First-principles data

Li3As (lithium arsenide) (space group P63/mmc) was studied in MACE-MPA-0 (machine-learned potential), where its average volume per atom equals 16.3 Å^3/atom. Experimentally, it has a volume of 16.27 Å³/atom (diffraction). PtCuO2 (platinum copper oxide) (space group Pmna) was studied in DFT-PBE (remark: doubtful: it includes the strain energy of another functional's geometry), where its enthalpy of formation equals -0.44 eV atom⁻¹. Within DFT-PBEsol, a neutral oxygen self-interstitial in Pb2ZrTiO6 (lead zirconium titanium oxide) (space group Pmm2) (30-atom cell, from the pure elements) is found to have a ΔEf of 0.73 eV. Within RPBE, the (010) surface of InAlO3 (space group Cc) (12.1 Å film) is found to have an electron affinity (EA) of 4.14 eV.